crystal  space group  system  theory  remark  result  observed
tetragonal MoLaN₃  #99  -  DFT (PBE)  -  formation energy per atom -0.9 eV/atom  -
TiZrPtS₆  -  freestanding sheet  DFT (PBE)  -  a-axis lattice constant 6.044 Å; average nearest-neighbor distance 2.447 Å; thickness between the outermost atoms 2.882 Å  -
In8P5As3  Pm  +0.8% uniaxial strain along [100]  PET-OMAD-S (machine-learned potential)  -  strain energy 0.523 meV/atom; uniaxial stress σ (positive in tension) 0.793 GPa  -
orthorhombic Fe₃MoLi₂O₈  #36  -  DFT (r2SCAN)  -  maximum local spin moment 4.040 Bohr magnetons  -
tetragonal SnTiBa₂O₆  #123  -1% biaxial strain in the (001) plane  DFT (PBE)  -  strain energy 2.804 meV/atom; direction-averaged in-plane stress σip (positive for tension) -3.076 GPa  -
ScAlN2  P3m1  -2.4% uniaxial strain along [11-20]  DFT (PBEsol)  -  computed lowest direct band-gap energy E_dir 3.096 eV  -
zinc-blende aluminium nitride  -  +2% biaxial strain in the (111) plane  MACE-MPA-0+D3(BJ) (machine-learned potential)  -  lowest optical phonon frequency at Γ (imaginary shown as negative) 598.5 cm^-1  -
PdCo3Si4  Pm  -  GFN1-xTB (tight binding)  -  shear modulus (VRH average) 65.45 GPa; Hill-averaged Young's modulus 173.0 GPa  -
wurtzite Si₀.₅Ge₀.₅  -  -4.5% uniaxial strain along [11-20], other dimensions held  GFN1-xTB (tight binding)  -  lowest optical phonon frequency at Γ (imaginary shown as negative) 55.72 cm^-1  -
tetragonal Sr₂H₂ClBr  #99  +6.75% shear strain between [110] and [001]  DFT (PBEsol)  -  computed lowest direct band-gap energy E_dir 3.657 eV  -
trigonal Mo₃WS₃Se₅  #156  -3.6% biaxial strain in the (0001) plane  HSEsol  -  computed lowest direct band-gap energy E_dir 1.919 eV  -
Na4P3Br3  Imm2  -  DFT (PBE)  -  density 1.787 g/cm3; average nearest-neighbor distance 2.586 Å; a-axis lattice constant 7.744 Å; b lattice parameter 8.172 Å; lattice parameter c 12.47 Å; Na-site bond distance averaged over the first neighbor shell 3.174 Å  -
anti-CdCl2-type cesium monoxide  -  +1.2% biaxial strain in the (0001) plane  DFT (LDA)  without LO-TO splitting  highest phonon wavenumber at q = 0 (without LO–TO splitting) 315 cm^-1  -
orthorhombic GaNaK₂P₂  #72  -1.5% uniaxial strain along [010]  PBE+D4  -  computed VBM–CBM gap 1.4 eV  -
Ga4As2N3Sb3  Cm  -  PET-MAD-S 1.6 (machine-learned potential)  -  mean atomic volume 20 Å³/atom  -
AlB2-type tantalum diboride  -  at 4 GPa  DFT (PBE)  -  a-axis lattice constant 3.084 Å; lattice parameter c 3.310 Å; density 12.34 g/cm3; average nearest-neighbor distance 1.997 Å; minimum first-shell distance around Ta 2.431 Å; maximum first-shell Ta–neighbour separation r_max 2.431 Å  TaB2 (hexagonal, P6/mmm) at ambient pressure: a = 3.1, c = 3.3 Å, density 12620 kg/m³
AuTlS2  P3m1  -  PBE+D3(BJ)  -  density 7.641 g/cm3; average nearest-neighbor distance 2.524 Å; a-axis lattice constant 4.164 Å; lattice parameter c 6.735 Å; mean Tl-site bond distance (CN = 4) 2.634 Å  -
Cu2GaAlO4  P-3m1  -1% uniaxial strain along [11-20]  DFT (PBEsol)  -  total (electronic + ionic) dielectric constant 10  -
wurtzite magnesium telluride  #186  +2.4% uniaxial strain along [0001], other dimensions held  HSE06@PBE  -  computed lowest direct band-gap energy E_dir 2.965 eV  unstrained MgTe (β, wurtzite, P63mc): band gap 3.49 eV (direct)
hexagonal ReWS₄  #187  -  rev-vdW-DF2  -  a-axis lattice constant 3.181 Å; lattice parameter c 12.21 Å; density 7.735 g/cm3; average nearest-neighbor distance 2.411 Å; minimum first-shell distance around Re 2.402 Å; maximum first-shell Re–neighbour separation r_max 2.402 Å  -
rhombohedral BFO  #161  -  DFT (PBEsol)  -  formation energy per atom -1.3 eV/atom  -
half-Heusler SnPtMn  #216  -  DFT (PBEsol)  -  mean atomic volume 19 Å³/atom  volume 20.48 Å³/atom (diffraction)
rhombohedral ordered Ta₀.₅Nb₀.₅C  #166  +2.25% uniaxial strain along [0001], other dimensions held  DFT (PBEsol)  -  average nearest-neighbor distance 2.234 Å; minimum first-shell distance around Nb 2.252 Å; maximum first-shell Nb–neighbour separation r_max 2.252 Å  -
SiSn  I-4m2  -  DFT (r2SCAN)  -  a-axis lattice constant 5.319 Å; lattice parameter c 3.050 Å; density 5.651 g/cm3; average nearest-neighbor distance 2.767 Å; minimum first-shell distance around Si 2.767 Å; maximum first-shell Si–neighbour separation r_max 3.050 Å  -
cubic PbMgO₃  #221  -  MACE-MPA-0 (machine-learned potential)  -  mean atomic volume 15 Å³/atom  -
orthorhombic PtCo₂O₄  #74  -  PET-OMat-S (machine-learned potential)  not the ground state  incompressibility 130 GPa  -
Zn2SSe  P-4m2  +2.25% biaxial strain in the (001) plane, other dimensions held  HSE06@PBE  -  computed lowest direct band-gap energy E_dir 2.498 eV  -
cubic KNbO₃ (potassium niobium oxide)  #221  -  LAK  -  mean atomic volume 13 Å³/atom  KNbO3 (P4mm): volume 12.98 Å³/atom (diffraction)
Al2PAs  R3m  -  DFT (PBE)  -  lowest optical phonon frequency at Γ (imaginary shown as negative) 64.20 cm^-1  -
monoclinic ordered In₀.₅Ga₁.₅O₃  #8  at 6 GPa  DFT (PBEsol)  doubtful  harmonic average of the effective mass of holes over crystal directions 0.854 m_0  -
MgZnO2  P4/mmm  +3% uniaxial strain along [110]  DFT (PBEsol)  -  strain energy 4.575 meV/atom; uniaxial stress σ (positive in tension) 5.045 GPa  -
Ga2AlSb3  I-4m2  -  vdW-DF-cx  -  incompressibility 51 GPa  -